Computed values

rev-vdW-DF2 gives cubic O₃SrZr a Poisson's ratio (Hill average) of 0.251, a longitudinal speed of sound in a polycrystal of 7.412 km/s, a transverse speed of sound in a polycrystal of 4.273 km/s and an elastic Debye temperature of 579.4 K. Experiment gives O3SrZr (Pnma) a Poisson's ratio of 0.25. EAM (force field) gives hcp Ru a shear modulus (Hill average) of 192.4 GPa, a Young's modulus (Hill average) of 506.5 GPa, an elastic constant C11 of 681.6 GPa, an elastic constant C12 of 325.0 GPa, an elastic constant C13 of 335.1 GPa and an elastic constant C33 of 792.3 GPa. In experiments on it, the shear modulus is 173 GPa (hcp, 298 K, annealed), the Young's modulus is 414 GPa (annealed), the C11 is 576.3 GPa, the C12 is 187.8 GPa (hcp, single crystal, 298 K, adiabatic), the C13 is 167.4 GPa (hexagonal, single crystal, 293 K, ultrasonic) and the C33 is 624.2 GPa (hcp, single crystal, 298 K, adiabatic).